Calculated properties

[SOGGA] YCuO₃ (Pnma), neutral O self-interstitial, supercell size: 40 atoms, reference: pure elements (remark: doubtful: it includes the strain energy of another functional's geometry): formation energy = 1.3 eV
[WC] clausthalite (PbSe), Li dopant on a Pb site, sublattice concentration 1/16 (remark: doubtful: it includes the strain energy of another functional's geometry): substitution energy = -0.4 eV
[PBEsol+D3] SrInAlGe₂(11-20) (P3m1), film thickness 8.7 Å: ionization energy = 3.6 eV
[PBEsol+DMFT] CsCrVCl6 (P312), neutral Cl vacancy, 27-atom cell: largest lasting moment of a d shell in the paramagnet = 3.944 μB, largest instantaneous moment of a d shell = 3.998 μB
[PBEsol] Ti₃CoS₆(11-20) (R-3), film thickness 5.7 Å: surface energy = 0.9 J/m²
[PBEsol+DMFT] MnAu2Sn6 (Immm): largest lasting moment of a d shell in the paramagnet = 3.217 μB, largest instantaneous moment of a d shell = 3.417 μB
[MS-PBEl] Ti₄BiSb₃ (R3) (remark: doubtful: it includes the strain energy of another functional's geometry): energy of mixing from TiBi and TiSb in the P213 structure = 4.722 meV/atom
[SevenNet-l3i5 (machine-learned potential)] LaSiO3F (P-62m): volume = 14 Å³ per atom; vs expt.: LaSiO3F (P-62c): volume 13.15 Å³/atom (diffraction)
[WC] Zr₃Rh₂AuAl₃(10-10) (P-62m), film thickness 6.3 Å: density of states within about 0.2 eV of the Fermi level = 0.857 states/eV per atom
[HSE06] NbVMo₆ (P4/mmm), Zr dopant on a Nb site, sublattice concentration 1/4: density of states within about 0.4 eV of the Fermi level = 0.443 states/eV per atom
[LDA] AlBN₂ (R3m), neutral B-on-Al antisite, periodic cell with 64 atoms: calculated widest gap near the Fermi level = 3.007 eV, calculated gap between filled and empty levels = 3.007 eV
[PBEsol] NiCr2TiO6 (R3), neutral O vacancy (site 1 of 2), 40-atom cell: net spin moment of the cell = 16 μB, largest spin moment on one atom = 2.483 μB
[r2SCAN] Pd₇Au (Fm-3m), Zn dopant on a Pd site (next to 2 Au and 10 Pd), sublattice concentration 1/28: lattice constant a = 7.864 Å, mean distance from the doped site to its 12 nearest neighbours = 2.748 Å, change in volume per atom = -0.356 %
[LDA] HfPt2Pb (P4/mmm) (remark: doubtful: it includes the strain energy of another functional's geometry): energy of mixing from Hf3Pb and Pt3Pb in the Pm-3m structure = -308.2 meV/atom
[HSE06] CrSbSe (P213), (001) surface, 9.4 Å film: electron affinity = 4.7 eV
[MACE-MPA-0 (machine-learned potential)] RbCuC2 (P42/mmc), Ba substituting for Rb, 1 in 8: substitution energy = -0.6 eV